When 197Au Mössbauer spectroscopy of monoclinic AuHgTlTe2 (space group P2/c) is calculated with r2SCAN+rVV10, the gold quadrupole splitting Δ is -4.82 mm/s, the Au-site Vzz is -45.3 ×10²¹ V/m² and the Au quadrupolar asymmetry parameter ηQ is 0.15.
When triclinic C20H12AgN3O3 (space group P-1) is calculated with r2SCAN+rVV10 shifted to the HSE06 gap, the Abbe number Vd is 8.1.
We ran r2SCAN on tetragonal AlAu4Ag2Ba2 (space group I4/mmm) and found that its Au-site Vzz is -24.9 ×10²¹ V/m², its Au quadrupolar asymmetry parameter ηQ is 0.21, its Au quadrupolar coupling magnitude is 329 MHz and its Au NQR frequency ν_NQR (highest line) is 166 MHz.
When beta-BiKSe2 is calculated with r2SCAN+rVV10 and r2SCAN, the hole-polaron mass m_pol is 4.2 m0.
When a neutral Zr vacancy in C15 ZrMo2 (space group Fd-3m) (Zr-rich) is calculated with r2SCAN (remark: ends as Mo on Zr's site beside a vacancy of Mo), the energy of formation is 4.9 eV.
When Ba3BiHf2O9 (space group P-3m1) is calculated with r2SCAN, the electron occupation of the 5d subshell per hafnium atom is 1.8, the DOS-weighted average of E − E_VBM over occupied Hf 5d states is -4.15 eV, the electron occupation of the 2p subshell per oxygen atom is 5.1 and the DOS-weighted average of E − E_VBM over occupied O 2p states is -3.15 eV.
When trigonal AlInAg2O4 (space group P-3m1) is calculated with r2SCAN + spin-orbit coupling (remark: The undoped crystal's own electrons and holes change the coefficient by 10 μV/K or more up to 10¹⁸ per cm³ at 900 K, and the second set's often at heavier doping and lower temperature too. Those values hang on the gap, and on giving electrons and holes the same relaxation time. r2SCAN usually makes a gap too narrow. HSE06 gives these bands a gap of 2.03 eV), the intrinsic electrical conductivity divided by the relaxation time at 600 K is 0.00027 ×10¹⁸ per Ω m s.
When hexagonal lanthanum heptatantalate (space group P-6c2) (300 K) is calculated with r2SCAN, the frequency at which the normalised accumulated lattice thermal conductivity reaches 90% is 232 cm^-1.
When a-Al0.9Hf0.1O1.55 on GaAs is calculated with r2SCAN (remark: a learned potential made the glass; this method failed its lab check), the insulator mass density ρ is 3.883 g/cm3 and the electronic dielectric constant of the gate insulator is 2.891.
When triclinic Zn2HgRb2Cl6 (space group P-1) is calculated with r2SCAN+rVV10, the Hg quadrupolar coupling magnitude is 51.6 MHz and the Hg NQR frequency ν_NQR (highest line) is 28.6 MHz.
We ran r2SCAN + spin-orbit coupling on V2IrPt8 (space group C2/m) and found that its MCA constant is 5.56 MJ/m³ and its magnetocrystalline anisotropy energy is 2.8 meV per magnetic atom.
When BaS3 (001) on a SnO2 (100) substrate is calculated with r2SCAN+rVV10, the work of separation W_sep is 0.94 J m⁻², the shortest film–substrate distance is 2.61 Å and the interface dipole Δ is -0.74 eV.
When tetragonal AlNi4Mn3 (space group I4/mmm) is calculated with r2SCAN + spin-orbit coupling, the orbital moment per Al atom (M ∥ c) is -0.002 μ_B and the orbital moment per Al atom (M ∥ a) is -0.002 μ_B.
When MoFe14Si (space group Cmmm) is calculated with r2SCAN + spin-orbit coupling, the MCA constant is 0.070 MJ/m³, the magnetocrystalline anisotropy energy is 0.0060 meV per magnetic atom, the anisotropy field is 0.084 T, the hardness parameter κ is 0.14 and the theoretical maximum energy product is 135 kJ/m³.
When InPO4 (011) on a RbI (100) substrate is calculated with r2SCAN+rVV10, the work of separation W_sep is 0.43 J m⁻².
When tetragonal ZnLa2BaO5 (space group I4/mcm) is calculated with GW (G₀W₀@r2SCAN), the computed smallest direct gap is 5.32 eV, the computed E_gap with SO coupling is 5.09 eV and the computed direct gap Eg,dir with spin-orbit coupling included is 5.32 eV. In experiments on it, the optical gap is 4.7 eV (roughly, from a Tauc plot for an indirect gap, at an unstated temperature, by diffuse reflectance, on a powder).
We ran r2SCAN on triclinic AuPd8Si2 (space group P1) and found that its Au-site Vzz is 9.63 ×10²¹ V/m², its Au quadrupolar asymmetry parameter ηQ is 0.30, its Au quadrupolar coupling magnitude is 127 MHz and its Au NQR frequency ν_NQR (highest line) is 64.7 MHz.
We ran r2SCAN on monoclinic TiHf2ScN4 (space group P2/m) and found that its C35 is -4.3 GPa.
We ran r2SCAN+rVV10 with HSE06 band edges on a CaO2 (001)/SrO2 (001) stack (remark: this method missed its lab check) and found that its conduction band discontinuity ΔEc (positive if higher in the film) is 0.02 eV.
We ran G₀W₀@HSE06 on pyrochlore Y2Ti2O7 (space group Fd-3m) (on the r2SCAN structure) and found that its computed smallest direct gap is 5.05 eV.
We ran r2SCAN on 193Ir Mössbauer spectroscopy of tetragonal IrPdBiO6 (space group P42nm) and found that its iridium quadrupole splitting Δ is 3.84 mm/s, its Ir-site Vzz is 22.5 ×10²¹ V/m² and its Ir quadrupolar asymmetry parameter ηQ is 0.83.
We ran r2SCAN+rVV10 on monoclinic AuPdTe4 (space group P2/m) and found that its Pd quadrupolar asymmetry parameter ηQ is 0.21, its Au-site Vzz is 21.0 ×10²¹ V/m² and its Au quadrupolar asymmetry parameter ηQ is 0.34.
We ran r2SCAN with HSE06 band edges on Mn on Ta's site in LaTa3O9 (space group Pnma) (site 4a at 0 0 0, in the growth that favours it most) (remark: further charges may be stable) and found that its defect formation energy at mid-gap is 0.16 eV.
When the 193Ir Mössbauer spectrum of BaIr4Sn6 (space group I-42m) is calculated with r2SCAN, the iridium quadrupole splitting Δ is 1.42 mm/s, the Ir-site Vzz is 9.01 ×10²¹ V/m² and the Ir quadrupolar asymmetry parameter ηQ is 0.39.
When Zn2TiO4 (space group Fd-3m) is calculated with r2SCAN, the hole-polaron mass m_pol is 3.1 m0.
We ran r2SCAN + spin-orbit coupling on monoclinic GdKP4O12 (space group C2/c) and found that its MCA constant is 0.070 MJ/m³ and its magnetocrystalline anisotropy energy is 0.10 meV per magnetic atom.
We ran r2SCAN + spin-orbit coupling on monoclinic Al5Fe2Hf4 (space group P2/m) and found that its MCA constant is 0.68 MJ/m³ and its magnetocrystalline anisotropy energy is 0.41 meV per magnetic atom.
When Sn on Bi's site in TlBiS2 (space group R-3m) is calculated with DD-RSH-CAM, the transition level (+/-) above Ev is 0.52 eV and the transition level (+/-) below Ec is 0.16 eV.
When Y2FeCo (space group R3m) is calculated with r2SCAN + spin-orbit coupling, the orbital moment per Fe atom (M ∥ c) is 0.027 μ_B, the orbital moment per Co atom (M ∥ c) is 0.019 μ_B and the orbital moment per Fe atom (M ∥ a) is 0.038 μ_B.
When monoclinic Ga2Cu2Se3S (space group C2) is calculated with r2SCAN, the hole-polaron mass m_pol is 0.51 m0.
When monoclinic strontium chromate (based on the r2SCAN crystal structure) is calculated with G₀W₀@r2SCAN, the computed band gap is 5.1 eV. Experiment gives it a band gap of 2.44 eV.
When tetragonal PuPaK2O6 (space group P4/mmm) is calculated with r2SCAN, the volume is 16 Å^3/atom.